Within PBE, AlIn2As3 (Pm, #6) (uniaxial [100] strain of +2.4%, laterally clamped) (remark: doubtful: the gap is so narrow that the bands may be crossed or inverted) is found to have a computed lowest direct band-gap energy E_dir of 0.088 eV. B6Sb5N (P31m, #157) was studied in HSE06@PBE, where its computed lowest direct band-gap energy E_dir equals 1.265 eV. ordered Ga0.5Sc0.25In0.25N (R3m, #160) was studied in PBE, where its computed lowest direct band-gap energy E_dir equals 1.456 eV. ordered W0.25Mo0.75O3 (Pm, #6) (+1.5% [100] uniaxial strain) was studied in vdW-DF-cx, where its computed lowest direct band-gap energy E_dir equals 2.472 eV. Within PBE, Mg7CaSi4 (P-43m, #215) is found to have a computed lowest direct band-gap energy E_dir of 0.355 eV. ordered W0.5Mo0.5S1.5Se0.5 (P3m1, #156) (under 1 GPa) was studied in GW (G0W0@LDA) (remark: doubtful), where its computed lowest direct band-gap energy E_dir equals 2.071 eV. Within PBE0@PBE, ordered Ta0.5Nb0.5SbO5 (Pm, #6) (+1.5% (100) biaxial strain) is found to have a computed lowest direct band-gap energy E_dir of 4.097 eV. GaBP2 (P-6m2, #187) was studied in r2SCAN, where its computed lowest direct band-gap energy E_dir equals 1.206 eV. NbLa3O7 (Cmcm, #63) (+3% (001) biaxial strain) was studied in PW91, where its computed lowest direct band-gap energy E_dir equals 3.139 eV. delafossite YCuO2 (R-3m) (+0.5% uniaxial strain along [0001]) was studied in PBE0, where its computed lowest direct band-gap energy E_dir equals 4.993 eV. Within GLLB-SC, YGaN2 (I41/amd) (on the lattice of YInN2) is found to have a computed lowest direct band-gap energy E_dir of 1.633 eV. Ga3AlN4 (P-43m) was studied in HSE06@PBE, where its computed lowest direct band-gap energy E_dir equals 3.639 eV. In experiments on Ga3AlN4 (alloy, P63mc), the band gap is 3.95 eV (film, 106 nm, 300 K, spectroscopic ellipsometry). Within PBE0@PBE, ordered Cs0.5Rb0.5Cl0.5I0.5 (P4mm, #99) (-3.6% (001) biaxial strain) is found to have a computed lowest direct band-gap energy E_dir of 5.851 eV. Within r2SCAN, ordered BaZr0.5Ti0.5O3 (P4/mmm, #123) is found to have a computed lowest direct band-gap energy E_dir of 2.375 eV. Within PBE0@PBE, SnS2 (I-42d, #122) (sheared by +1.2% between the [001] and [110] axes) is found to have a computed lowest direct band-gap energy E_dir of 3.249 eV. In experiments on unstrained SnS2 (CdI2 type, P-3m1), the smallest direct gap is 2.88 eV (single crystal, forbidden direct transitions, optical absorption). Within revTPSS, a freestanding sheet of ordered W0.5Mo0.5Se2 (isotropic in-plane strain of +4%) is found to have a computed lowest direct band-gap energy E_dir of 1.123 eV. H2CdGeO4 (Pm) (-1% biaxial strain in the (001) plane) was studied in HSE06@PBE, where its computed lowest direct band-gap energy E_dir equals 3.242 eV. Ga3P2As (Imm2) was studied in SCAN, where its computed lowest direct band-gap energy E_dir equals 1.798 eV. ordered In0.5Al0.5Sb (F-43m, #216) was studied in RPBE+D3, where its computed lowest direct band-gap energy E_dir equals 0.582 eV. Within LDA, HfZrGe2O8 (I-4m2) is found to have a computed lowest direct band-gap energy E_dir of 4.102 eV. LuN (Fm-3m, #225) was studied in r2SCAN, where its computed lowest direct band-gap energy E_dir equals 0.936 eV. Experiment gives it a smallest direct gap of 1.6 eV (optical interband edge). Within PBE0@PBE, BaSr2S3 (P-3m1) is found to have a computed lowest direct band-gap energy E_dir of 4.304 eV. Within HSE06@PBE, AlGaO3 (R3c, #161) (-0.8% (0001) biaxial strain) is found to have a computed lowest direct band-gap energy E_dir of 5.500 eV. Measurements on AlGaO3 (alloy, R-3c) find a band gap of 6.45 eV (film, XPS energy-loss onset). ordered In0.5Ga0.5S (R3m, #160) (lattice parameters set to InGaSe2 values) was studied in PBE+D3, where its computed lowest direct band-gap energy E_dir equals 0.527 eV. CuPt-ordered InP0.5As0.5 was studied in HSE06, where its computed lowest direct band-gap energy E_dir equals 0.847 eV. LiCsH4SO5 (Cm, #8) (-1.5% (001) biaxial strain) was studied in HSE06@PBE, where its computed lowest direct band-gap energy E_dir equals 6.342 eV. Within HSE06@PBE, a freestanding sheet of InGe2SbS5 is found to have a computed lowest direct band-gap energy E_dir of 1.182 eV. Within AM05, WNbNaO6 (Imma, #74) is found to have a computed lowest direct band-gap energy E_dir of 3.027 eV. ordered Zn0.25Cd0.75Te (P-43m, #215) (-3.6% [110] uniaxial strain) was studied in LDA, where its computed lowest direct band-gap energy E_dir equals 0.618 eV. AlYO3 (R-3c, #167) was studied in PBE, where its computed lowest direct band-gap energy E_dir equals 5.183 eV. AgAlTi2O6 (P4/mmm) was studied in SCAN, where its computed lowest direct band-gap energy E_dir equals 0.907 eV. Within vdW-DF-cx, ordered In0.5Ga0.5Te (P3m1, #156) is found to have a computed lowest direct band-gap energy E_dir of 0.146 eV.